Computed values

[r2SCAN+rVV10] monoclinic Cs2HgSnSe4 (C2/c): magnetic moment per atom = 0.00 Bohr magnetons per atom
[r2SCAN] hexagonal TiTa2CN2 (P63/mmc): cell volume per atom = 10.5 Å³/atom
[r2SCAN] Sn5Ge (P42/n): K0 = 44 GPa
[r2SCAN] rhombohedral Nb2PSe2 (R-3m): E_form = -0.93 eV per atom
[r2SCAN] HfPd3 (I4/mmm): E_form = -0.81 eV per atom [experiment: HfPd3 (P63/mmc): formation enthalpy -0.9172 eV/atom (powder, direct synthesis calorimetry)]
[r2SCAN] trigonal HfZnP2 (P3m1), V_{Zn}⁰ defect, zinc chemical potential at its upper limit: formation enthalpy = 1.55 eV
[r2SCAN] orthorhombic Zr2ON2 (110) surface (Ibca): surface energy = 1.64 J/m2
[r2SCAN] trigonal Ni3In2Sb (P-3m1): cell volume per atom = 17.1 Å³/atom
[HSE06] LiMg2GaTe4 (I-4): computed band gap = 2.48 eV
[r2SCAN] orthorhombic Ta3Ru8Al7 (Cmmm): density = 9.96 g/cm³, signed distance to the hull of all other phases (positive above) = -1 meV/atom
[r2SCAN] PdPt3As5P3 (R3): K0 = 156 GPa
[r2SCAN] orthorhombic Co4PtGe (Amm2): E_form = -0.02 eV per atom
[r2SCAN] cubic Cu6GeMoS8 (100) surface (F-43m), same facet, different termination (remark: may be polar): surface energy = 0.92 J/m2
[G0W0 from r2SCAN] cubic Ni2GeO4 (Fd-3m), start: r²SCAN: r2SCAN+G0W0 band gap = 3.67 eV, smallest direct QP gap between same-spin bands from single-shot GW on r2SCAN = 3.67 eV, spin splitting of the conduction band edge (r2SCAN+G0W0) = 0.00 eV, spin splitting ΔE_VBM (G₀W₀/r²SCAN) = 0.00 eV
[r2SCAN] Li3As (P63/mmc): density = 2.49 g/cm³, cohesive energy (E_coh) = 2.72 eV per atom [experiment: density 2.42 g/cm³ (hexagonal, calculated density)]
[r2SCAN] monoclinic PtGe3O8 (C2/c): magnetic moment per atom = 0.00 Bohr magnetons per atom
[r2SCAN] orthorhombic Ti17O32 (Imm2) (remark: the magnetic order is undecided): maximum local moment m_max = 0.20 Bohr magnetons, magnetisation μ0M = 0.01 T, abs(P(EF)) = 0.00 %
[r2SCAN+rVV10] hexagonal HgWSe2 (P63/mmc): density = 9.98 g/cm³, cohesive energy (E_coh) = 4.07 eV per atom
[r2SCAN+rVV10] hexagonal ordered Cs0.5Li0.5Zn6Al (P-62m): magnetic moment per atom = 0.00 Bohr magnetons per atom
[HSE06 with spin-orbit coupling] InAlAs2 (R3m): minimum direct gap minus fundamental gap from HSE06 with spin-orbit coupling = 0.00 eV, Eg(HSE06) − Eg(HSE06+SOC) = 0.13 eV
[r2SCAN+rVV10] CaMgSnTe3 (P3m1): computed direct band gap = 1.37 eV
[r2SCAN] orthorhombic KPt2Sn (001) surface (Pmmn): electron work function = 1.38 eV
[r2SCAN+U+rVV10] trigonal Ni2TiRe2TeO14 (P-31c): E_form = -1.77 eV per atom
[r2SCAN] monoclinic LaGaTe2 (P21/m): cell volume per atom = 29.9 Å³/atom